When AgCrTe₂ (space group R3m) is calculated with r²SCAN + SOC, the Cr orbital moment for magnetization along the a axis is 0.014 μ_B.

When MnFeSi (space group P-62m) is calculated with r²SCAN + SOC, the local orbital moment on Mn for spin quantisation along the c axis is 0.027 μ_B, the local orbital moment on Fe for spin quantisation along the c axis is 0.084 μ_B, the Mn orbital moment for magnetization along the a axis is 0.017 μ_B and the Fe orbital moment for magnetization along the a axis is 0.054 μ_B.

When the Pd₃P/InGaP₂(001) contact is calculated with r2SCAN, the interfacial energy is 0.57 J m-2.

We ran HSE06 on n-type conduction in bismuth selenite (space group P2₁/c) and found that its thermoelectric power at 600 K and a carrier density of 1e+21 cm⁻³ is -114 uV/K.

We ran r²SCAN with HSE06 band edges on an oxygen substitutional on nitrogen in Hf₂N₂S (space group P3̄m1) (at the allowed chemical potentials that minimize its formation energy) (remark: further charges may be stable) and found that its formation energy at the VBM for charge state +1 is -1.47 eV and its formation energy at the VBM for charge state 0 is 0.28 eV.

We ran PBE0 on monoclinic CuO (space group C2/c) and found that its atomic volume is 11 Å^3/atom. Experimentally, it has a volume of 10.13 Å³/atom (diffraction).

When a tungsten substitutional on tantalum in aluminum tantalate (space group I4₁md) is calculated with HSE06, the (0/-1) CTL above the VBM is 3.71 eV and the (0/-1) CTL below the CBM is 0.56 eV.

We ran r2SCAN on Ba3Sr2Ag (space group Immm) and found that its unscreened plasma frequency is 1.62 eV, its Fermi velocity vF (rms) is 2.20 ×10⁵ m/s, its ρλ is 49.0 ×10⁻¹⁶ Ω m², its minimum plasma energy ħω_p is 1.60 eV, its ωp,max is 1.65 eV and its product of bulk resistivity and mean free path (ρ0λ) along the optimal axis is 44.8 ×10⁻¹⁶ Ω m².

When NpI₂Cl₃ (space group Imm2) is calculated with r²SCAN+rVV10 shifted to the HSE06 gap, the optical absorption coefficient for vertical transitions at a wavelength of 589 nm is 15 per μm.

We ran r2SCAN on niobium dioxide (space group P2₁/c) and found that its m* (hole polaron) is 4.8 mₑ.

When O vacancy in Hf3O3N2 (space group Cm) (site 2a at 0.91 0 0.82, in the growth that favours it most) is calculated with r²SCAN with HSE06 band edges, the E_form (EF at midgap) is 1.82 eV.

When tetragonal cerium dicarbide is calculated with r2SCAN, the lowest bulk plasmon energy is 14.16 eV and the hyperbolic spectral bandwidth Δ(ħω) is 0.00 eV.